{"compound": "YbCl2", "space_group": "Pbca", "method": "BEEF-vdW", "volume [Å³ per atom]": 27.0, "observed": "volume 25.61 Å³/atom (diffraction)"}
{"compound": "xenotime-type LuPO₄", "method": "SCAN", "bulk modulus [GPa]": 171, "observed": "bulk modulus 169.3 GPa (Hill average of elastic constants measured by Brillouin scattering)"}
{"compound": "KYbSiS₄", "space_group": "P2₁, no. 4", "method": "HSE06", "spin moment of Yb [μB]": 0.96}
{"compound": "HoFeO3", "space_group": "Pnma", "method": "PBE+U", "volume [Å³ per atom]": 11.5, "observed": "volume 11.22 Å³/atom (diffraction)"}
{"compound": "YRh2", "space_group": "Fd-3m", "method": "HSE06", "formation energy [eV per atom]": -0.82, "observed": "formation enthalpy -196.2 kJ/mol (powder, direct synthesis calorimetry at 1473 K)"}
{"compound": "stannite Cu₂CdSnSe₄", "method": "vdW-DF2", "volume [Å³ per atom]": 28.0, "observed": "volume 24.26 Å³/atom (diffraction)"}
{"compound": "Na₆Si₃OS₈", "space_group": "P2₁/c, no. 14", "method": "RPBE", "formation energy [eV per atom]": -1.17}
{"compound": "Sc-Rh compound ScRh₃", "space_group": "Pm3̄m, no. 221", "method": "revTPSS", "volume [Å³ per atom]": 14.6, "observed": "volume 14.83 Å³/atom (diffraction)"}
{"compound": "alpha-CuSCN", "method": "MS2", "lattice constant a [Å]": 6.586, "lattice constant b [Å]": 10.950, "lattice constant c [Å]": 7.192, "observed": "a = 6.662, b = 10.994, c = 7.224 Å (diffraction, on the paper's own axes)"}
{"compound": "CsCl-type TmCd", "space_group": "Pm3̄m, no. 221", "method": "LDA", "volume [Å³ per atom]": 22.9, "observed": "volume 24.21 Å³/atom (diffraction)"}
{"compound": "cubic perovskite BaTiO₃", "method": "HSE06", "calculated band gap [eV]": 3.26, "observed": "band gap 3.41 eV (thermal gap from high-temperature equilibrium conductivity (above 600 C), conductivity minimum vs PO2)"}
{"compound": "ilmenite NiTiO3", "space_group": "R-3", "method": "HSEsol", "remark": "of the electrons alone, at long wavelengths", "refractive index": 2.29, "birefringence": 0.139}
{"compound": "erbium silicide ErSi", "space_group": "Cmcm, no. 63", "method": "rev-vdW-DF2", "volume [Å³ per atom]": 20.7, "observed": "volume 20.52 Å³/atom (diffraction)"}
{"compound": "half-Heusler TiCoSb", "space_group": "F4̄3m, no. 216", "method": "MS2", "formation energy [eV per atom]": -0.61}
{"compound": "monoclinic GeP", "space_group": "C2/m", "method": "vdW-DF2", "calculated band gap [eV]": 0.45, "observed": "band gap 0.9 eV"}
{"compound": "tremolite (Ca₂Mg₅Si₈O₂₂(OH)₂)", "method": "PBE", "static dielectric constant": 7.1, "observed": "static permittivity 7.6 (tremolite)"}
{"compound": "akimotoite (MgSiO₃)", "method": "HSE06+D3", "elastic constant C33 [GPa]": 396, "elastic constant C44 [GPa]": 118, "elastic constant C66 [GPa]": 163, "observed": "C33 382 GPa (ilmenite, single crystal), C44 106 GPa (ilmenite, single crystal), C66 152 GPa (ilmenite, single crystal)"}
{"compound": "half-Heusler MnNiSb", "space_group": "F4̄3m, no. 216", "method": "PBE+U", "spin moment of Mn [μB]": 4.33, "spin moment of Ni [μB]": 0.01, "observed": "ordered moment 3.85 μB (half-Heusler, for Mn, spin moment only, XMCD sum rules), ordered moment 0.19 μB (for Ni, at 15 K, by polarised neutron scattering)"}
{"compound": "neodymium telluride Nd₂Te₃", "space_group": "Pnma, no. 62", "method": "SCAN", "formation energy [eV per atom]": -1.64, "observed": "Nd2Te3 (phase not stated): formation enthalpy -190 kcal/mol (298 K)"}
{"compound": "GaV4S8", "space_group": "F-43m", "method": "PBE+U", "calculated band gap [eV]": 0.59, "observed": "band gap 0.2 eV (single crystal, 300 K, extrapolation of the optical conductivity edge)"}
{"compound": "distorted rutile MoO₂", "method": "PBEsol", "formation energy [eV per atom]": -2.03, "observed": "formation enthalpy -590 kJ/mol (monoclinic, 298 K)"}
{"compound": "monazite LaPO₄", "method": "HSE06", "volume [Å³ per atom]": 12.8, "observed": "volume 12.79 Å³/atom (diffraction)"}
{"compound": "NaCrSi2O6", "space_group": "C2/c", "method": "PBE+D3", "remark": "in its own antiferromagnetic order", "net magnetic moment [μB per atom]": 0.00}
{"compound": "wurtzite CdSe", "space_group": "P6₃mc, no. 186", "method": "vdW-DF3-opt2", "formation energy [eV per atom]": -0.56, "observed": "formation enthalpy -136 kJ/mol (α (hexagonal), 298 K)"}
{"compound": "Heusler Ni₂TiIn", "method": "r2SCAN0", "lattice constant a [Å]": 6.032, "observed": "a = 6.099 Å (Cu2MnAl type)"}
{"compound": "CuSe₃Br", "space_group": "Pmna, no. 53", "method": "HSEsol", "elastic constant C33 [GPa]": 59.9, "elastic constant C44 [GPa]": 15.1, "elastic constant C66 [GPa]": 8.9}
{"compound": "rock-salt CaO", "space_group": "Fm-3m", "system": "on the r2SCAN structure", "method": "QSGW", "calculated least direct gap [eV]": 8.51, "observed": "smallest direct gap 6.88 eV (NaCl type, single crystal, 2 K, direct gap at X point)"}
{"compound": "FeB-type YPt", "space_group": "Pnma", "method": "r2SCAN+rVV10, corrected for spin-orbit coupling", "formation energy [eV per atom]": -1.29, "observed": "formation enthalpy -208 kJ/mol (powder, direct synthesis calorimetry at 1473 K)"}
{"compound": "B2 TmZn", "method": "vdW-DF3-opt2", "lattice constant a [Å]": 3.480, "observed": "a = 3.51 Å"}
{"compound": "RbClO₃", "space_group": "R3m, no. 160", "method": "BLYP", "remark": "it relaxed far from the starting structure; the highest polar mode's", "TO phonon at Γ [cm⁻¹]": 848}
{"compound": "zircon-type LuVO₄", "method": "r2SCAN0", "highest phonon at Γ with LO-TO splitting [cm⁻¹]": 1019}
{"compound": "empressite (AgTe)", "method": "vdW-DF3-opt2", "lattice constant a [Å]": 19.910, "lattice constant b [Å]": 8.936, "lattice constant c [Å]": 4.645, "observed": "a = 20.1, b = 8.882, c = 4.614 Å (diffraction, on the paper's own axes)"}